Calculated properties

compound	symmetry	case	theory	remark	result	measured
MgZn3Te4	I-42m	-	r2SCANh	-	calculated least direct gap 2.53 eV; density 5.09 g/cm³; energy above competing phases 13 meV/atom	MgZn3Te4 (alloy, F-43m): band gap = 2.4 eV (UV-vis-NIR transmittance)
Zr2CBi	P63/mmc	-	r2SCAN, for its lowest face	-	surface energy 1.06 J/m²; work function 4.70 eV	-
antifluorite Rb2O	-	-	r²SCAN	-	formation energy -1.06 eV/atom	formation enthalpy = -82.92 kcal/mol
CaTi2O4-type Fe3O4	-	-	r2SCAN+U	-	formation energy -1.56 eV/atom	Fe3O4 (Fd-3m): formation enthalpy = -1120 kJ/mol (298 K, thermochemical tables)
AgInSeS	I2_12_12_1	-	HSE06	-	calculated least direct gap 1.22 eV	-
Bi3B5O12	Pnma	-	r2SCAN+rVV10	-	formation energy -2.19 eV/atom	-
Ni2InO4	Fd-3m	-	r²SCAN	-	magnetic moment 0.43 μB/atom	-
LiCa3RuO6(10-11)	R-3c	-	r²SCAN	may be polar	surface energy 1.32 J/m2	-
TlO(OH)	Pnma	-	r²SCAN	-	hole self-trapping energy 0.17 eV; depth of the self-trapped hole's level 0.95 eV	-
6H-SrIrO3	C2/c	-	PBEsol	-	volume 12.4 Å³/atom	-
SrCaSb	I4/mmm	-	r2SCAN+rVV10	-	calculated band gap 0.31 eV	-
SrIr(010)	Cmcm	-	r²SCAN	-	adsorption energy of H by r2SCAN -0.77 eV; adsorption energy of CH3 by r2SCAN 0.37 eV; adsorption energy of H less that of CH3 by r2SCAN -1.14 eV	-
ScCd2	Cmcm	-	r²SCAN	-	density 6.92 g/cm³; energy above competing phases 142 meV/atom; cohesive energy 2.19 eV/atom; states at Fermi level 0.35 per eV per atom	-
WGeAs	C2/m	(20-1) surface	r²SCAN	-	adsorption energy of H by r2SCAN -0.46 eV	-
Cs2Ag2ZrTe4(010)	C222	-	r2SCAN+rVV10	-	semilocal electron affinity 0.97 eV; semilocal ionisation energy 2.44 eV	-
Ba3Nb4O12(100)	P4/mmm	-	r²SCAN	-	surface energy 0.93 J/m2	-